Calculated properties

According to DFT-PBE, DyFe8Co4 (I4/mmm, No. 139) has a volume of 12.6 A^3/atom.
According to hybrid DFT (HSE06), PbSbAsO6 (P312, No. 149) ((0001) in-plane biaxial strain of +2.4%) has a calculated E_gap of 2.71 eV.
At the PBE+U level, KFe3F10 (Pma2, No. 28) shows a largest atomic spin magnetic moment of 4.430 μ_B.
At the DFT-PBE level, PbCd2SSe2 (P-3m1, No. 164) shows a calculated direct band gap of 0.942 eV.
At the DFT (r2SCAN) level, PdAl2Si2 (P-3m1, No. 164) shows an electronic density of states near the Fermi level (within about 0.2 eV) of 0.286 states/eV per atom.
At the DFT (r2SCAN) level, Li2TaNbO6 (R3) (+1.6% biaxial strain in the (0001) plane) shows a reciprocal of the direction-averaged inverse hole effective mass of 2.008 m0.
At the DFT-PBE level, BiSbO4 (Cmmm) (+2.4% uniaxial strain along [010]) shows a ΔE vs. the undeformed cell of 4.709 meV atom⁻¹ and an axial stress under uniaxial loading (tensile positive) of 4.353 GPa.
According to DFT (LDA), Fe4SnGe7 (Amm2, No. 38) ((100) in-plane biaxial strain of -2%) has a magnetization M of 0.38 μ_B/atom.
At the r2SCAN+rVV10 level, hexagonal close-packed Y shows a volume of 33.1 A^3/atom. Experiment gives it a volume of 33.18 Å³/atom (diffraction).
At the DFT-PBEsol level, SrCdSn2O6 (R3, No. 146) shows an E_form of -1.92 eV atom⁻¹.
According to optB86b-vdW, Ta5WN6 (Cm, No. 8) has an electronic density of states near the Fermi level (within about 0.4 eV) of 0.253 states/eV per atom.
At the GFN1-xTB (tight binding) level, HfSi5N8 (Pm, No. 6) ((001) in-plane biaxial strain of +2.4%) (remark: doubtful) shows a m_e* of 5.12 m0.
At the DFT-PBEsol level, a sheet of CuInSe2 (on the lattice of CuInTe2) shows a VBM depth below vacuum of 5.31 eV.
At the SevenNet-0 (machine-learned potential) level, Mg3CdZn4O8 (Pm, No. 6) shows a min. optical phonon freq. at Γ (imag. as negative) of 89.75 1/cm.
According to DFT (r2SCAN), GeSc2Se2Te2 (I-4m2, No. 119) ((001) in-plane biaxial strain of +1%) has a strain component in the direction normal to (001) of -0.299 %.
According to DFT-PBEsol, LiGaO2 (Pna2_1, No. 33) has a m_e* of 0.40 m0.
According to GFN1-xTB (tight binding), GaAl5As6 (Cm) (+2% uniaxial strain along [100], other dimensions held) has a ΔE vs. the undeformed cell of 3.003 meV atom⁻¹ and an axial stress under uniaxial loading (tensile positive) of 2.146 GPa.
According to DFT (LDA), zinc-blende GaP (F-43m) has an E_form of -0.42 eV atom⁻¹. In experiments on it, the formation enthalpy is -24.4 kcal/mol (sphalerite, 298 K, dissociation pressure).
According to DFT-PBE, GaTaCGe (P3m1, No. 156) ((0001) in-plane biaxial strain of -1%) has an electronic density of states near the Fermi level (within about 0.2 eV) of 0.411 states/eV per atom, a ΔE vs. the undeformed cell of 2.457 meV atom⁻¹ and a mean in-plane stress (negative in compression) of -2.119 GPa.
According to DFT-PBE, AgInIr4O8 (F-43m, No. 216) has an E_form of -0.51 eV atom⁻¹.
At the DFT (LDA) level, PbSiAsSb (R3m, No. 160) shows a volume of 32.0 A^3/atom.
According to DFT-PBE, rutile GeO2 (P42/mnm) (+1% biaxial strain in the (001) plane, other dimensions held) has a m_e* of 0.22 m0.
According to PET-OMAD-S (machine-learned potential), In3AlN4 (Pm, No. 6) has a volume of 14.1 A^3/atom.
According to DFT (LDA), HfZrS3Se (P3m1, No. 156) (uniaxially strained by +2% along [0001]) (remark: doubtful: the gap is so narrow that the bands may be inverted) has a m_e* of 0.47 m0.